Computed values

Formula & Space group & System & Functional & Result & measured \\
\hline
copper zinc tin sulphide & Pmn2$_1$, orthorhombic & external pressure of 12 GPa & HSE06 & volume per atom 17.8 Å3/atom & Cu2ZnSnS4 (I-4) at ambient pressure: volume 20.02 Å³/atom (293 K, diffraction) \\
In3SiN & Cmcm & - & MACE-MPA-0 (machine-learned potential) & lowest zone-center optical phonon frequency (negative if imaginary) -51.09 cm⁻¹ & - \\
Ba$_2$TiNbO$_6$ & P4/mmm, tetragonal & +1.12% shear deformation between [100] and [001] & MACE-MPA-0 (machine-learned potential) & E(ε) − E(0) 0.459 meV per atom; shearing stress (τ) 0.953 GPa & - \\
Y$_2$Zr$_2$S$_7$ & Fd-3m, cubic & - & MS0 & electron effective mass 0.47 m_0 & - \\